First-principles data

## B2 LaMg in Pm-3m, #221
GGA-PBEsol results
remark: without LO-TO splitting
highest Γ-point phonon frequency: 204 cm⁻¹

## NiAs-type SnPt, at 4 GPa
PET-OMAD-S (machine-learned potential) results
remark: without LO-TO splitting
highest Γ-point phonon frequency: 199 cm⁻¹

## VNbCB in P3m1
GGA-PBEsol results
remark: without LO-TO splitting
highest Γ-point phonon frequency: 675 cm⁻¹

## periclase (magnesium oxide)
GGA-PBE results
remark: without LO-TO splitting
highest Γ-point phonon frequency: 368 cm⁻¹
lab value: highest zone-centre phonon 396.5 cm⁻¹ (rocksalt, single crystal, 295 K, infrared reflectance)